Formula, Symmetry, Functional, Calculated band gap [eV], measured
KCuO2, No. 63, HSE06, 2.97, -
AgZn2GaS4, No. 31, TASK, 3.16, -
Ba2SiSe4, P21/m, r2SCAN+rVV10, 2.76, -
Hg4Te3Se, Pmn21, r2SCAN+rVV10, 0.00, -
Ba2Ta2O7, No. 63, HSE06, 4.42, -
KSi2O4(OH), No. 12, HSE06, 6.63, -
K6CdF8, Fm-3m, evGW0, 9.53, -
zircon-type YVO4, -, HSE06, 4.49, "band gap = 3.8 eV (zircon, single crystal, optical absorption and reflectance)"